DFT results

chalcopyrite CuAlTe2, -1.5% uniaxial strain along [001] by PET-OMat-S (machine-learned potential) → V/N 28 A^3/atom
Ag3Rh3Ir6Al4 (space group Cm), at 4 GPa by PET-OMAD-S (machine-learned potential) → V/N 14 A^3/atom
Pb2Hg3SnS6 (space group P3m1) by PBEsol → mass density 8.153 g/cc, mean nearest-neighbor separation 2.795 Å, unit-cell parameter a 4.013 Å, c 19.38 Å, mean distance between the mercury site and the 6 closest atoms 2.773 Å
chalcopyrite LiGaTe2 (space group I-42d) by PBEsol → unit-cell parameter a 6.318 Å, c 11.77 Å, mass density 4.693 g/cc, mean nearest-neighbor separation 2.649 Å [observed: a = 6.338, c = 11.701 Å (chalcopyrite, 300 K, powder XRD)]
Rb2MgZn2S4 (space group C2/m) by PBEsol → bulk elastic modulus 36 GPa
GaB5N3P3 (space group Cm) by HSE06 → computed energy band gap 0.0 eV
Cu3AgSn5 (space group I-4m2) by PBEsol → V/N 21 A^3/atom
wurtzite ZnTe, +2% uniaxial strain along [11-20] by LDA → V/N 28 A^3/atom [observed: unstrained ZnTe (P63mc): volume 27.59 Å³/atom (diffraction)]
TiNiPt2AlGa (space group Pmm2), Pmm2 order with 100% unlike pairs by r2SCAN → density of states within about 0.4 eV of the Fermi energy 0.619 states/eV per atom, ΔE relative to the Pmm2 ordered structure (0% unlike pairs) -6.496 meV per atom
Sn3Si2GeN8 (space group Cm), at 10 GPa by PET-OMAD-S (machine-learned potential) → V/N 11 A^3/atom
PtZn (space group Pmmn) by HSE06 → bulk elastic modulus 167 GPa
C2N2Te2 (space group P2_12_12_1) by HSE06+D3(BJ) → computed energy band gap 2.8 eV